GaAl₂N₃ in C222, No. 21 (5 GPa) was studied in HSE06@PBE, where its calculated smallest direct gap equals 4.736 eV. In the lab, GaAl2N3 (alloy, P63mc) shows a band gap of 4.87 eV (film, optical transmittance and reflectance). Within DFT (PBE), Pb2HfTiO6 in P4/mmm (at 2.5 GPa) is found to have a cell parameter a of 4.068 Å, a cell parameter along the c axis of 8.044 Å, a density of 9.190 g/cm^3, an average distance from each atom to its closest neighbor of 2.150 Å, a shortest bond length from O to its first coordination sphere of 1.919 Å and a maximum first-shell bond length around oxygen of 2.103 Å. Ga₄As₃Bi in Pmm2, No. 25 (biaxial ε∥ = +0.75%, (001) plane) was studied in GFN1-xTB (tight binding), where its volume per atom equals 27.3 Å³/atom. InSe in P6₃/mmc, No. 194 (lattice fixed to that of InTe) was studied in r2SCAN meta-GGA, where its average distance from each atom to its closest neighbor equals 3.134 Å and its mean Se-site bond distance (CN = 6) equals 3.134 Å. wurtzite InAs (+1% axial strain in the [11̄00] direction) was studied in PET-OMAD-S (machine-learned potential), where its lowest zone-centre optic mode frequency (negative when imaginary) equals 38.84 1/cm. YTaO₄ in P4̄m2, No. 115 (4.5 GPa) was studied in DFT (PBEsol), where its cell parameter a equals 3.534 Å, its cell parameter along the c axis equals 5.273 Å, its density equals 8.420 g/cm^3, its average distance from each atom to its closest neighbor equals 2.095 Å and its mean Y-site bond distance (CN = 4) equals 2.167 Å. Measurements on YTaO4 (phase not stated) at ambient pressure find a density of 7.5 g/cm³ (Nb-activated phosphor). ordered GaP₀.₂₅As₀.₅Sb₀.₂₅ in Cm, No. 8 was studied in DFT (PBE) (remark: doubtful: it includes the strain energy of another functional's geometry), where its ΔHf equals -0.27 eV/atom. ordered As₂S₂Te₀.₅Se₀.₅ in Imm2, No. 44 (+3% axial strain in the [100] direction) was studied in HSE06@PBE, where its calculated bandgap equals 2.09 eV.